Simulation summary

ReSSe (P63mc) (at 3 gigapascals) was studied in rev-vdW-DF2, where its relative volume change equals -5.051 %.
TiCoPtAl (P4mm) (at the lattice parameters of TiRuPtAl) was studied in LDA, where its calculated E_gap equals 0.00 eV.
AuCuO4 (Amm2) (at 1 gigapascals) was studied in vdW-DF-C09, where its cell volume per atom equals 10.4 Å^3/atom.
Within PBEsol, rock-salt calcium sulphide (Fm-3m) is found to have a cell volume per atom of 22.5 Å^3/atom. Experimentally, it has a volume of 23.03 Å³/atom (diffraction).
Within HSE06, PbTiO2S (P4/mmm) (at 7.5 gigapascals) is found to have a calculated E_gap of 0.51 eV.
Within r2SCAN+rVV10, Al2PAs (P-4m2) (under uniaxial strain of +1% in the [110] direction) is found to have a cell volume per atom of 21.6 Å^3/atom.
Within PBE, Y3Co6Sb5 (Pmmn) is found to have a magnetic moment per atom of 0.25 μB/atom.
Within LDA, Hf2SnSiO8 (I-4m2) is found to have an a-axis length of 6.631 Å, a unit-cell parameter c of 6.323 Å, a crystallographic density D_x of 7.547 g/cm3, an average nearest-neighbor distance of 1.828 Å, a distance from hafnium to the closest atom in its first coordination shell of 2.033 Å and a first-shell Hf bond distance (max.) of 2.184 Å.
aluminium oxide (R-3) (-4.5% biaxial strain parallel to (0001)) was studied in PBEsol (remark: doubtful), where its m_h* (harmonic average over directions) equals 1.193 m_e.
Ba2ZrNbO6 (P4/mmm) was studied in SevenNet-l3i5 (machine-learned potential), where its bulk elastic modulus equals 153 GPa.
Within PBEsol, Sr6Ru2ZnO12 (C2/m) (-2.4% biaxial strain in the (001) plane) is found to have an a-axis length of 16.04 Å, a length of lattice vector b of 5.343 Å, a unit-cell parameter c of 6.974 Å, a crystallographic density D_x of 5.930 g/cm3, an average nearest-neighbor distance of 2.100 Å and a distance from strontium to the closest atom in its first coordination shell of 2.377 Å.
Within LDA, Li5AgCl6 (C2/m) (+2% biaxial strain parallel to (010)) is found to have a calculated E_gap of 3.50 eV.